DFT results

crystal & space group & system & functional & result & expt. \\
\hline
HfTaO4 & I4_1md & - & LDA & density of states within about 0.4 eV of the Fermi level 0.470 states/eV per atom & - \\
HfO2 (hafnium(IV) oxide) & Pbca & - & r2SCAN+SOC & volume 13.0 Å³ per atom & volume 11.04 Å³/atom (diffraction) \\
Sc3Al3PNO6 & Cm & - & MACE-MPA-0 (machine-learned potential) & energy of formation -2.58 eV per atom & - \\
HfNbAsP & P63mc & on the lattice of HfZrAsP & r²SCAN & mean distance to the nearest neighbour 2.604 Å; mean distance from the Nb site to its 6 nearest neighbours 2.664 Å & - \\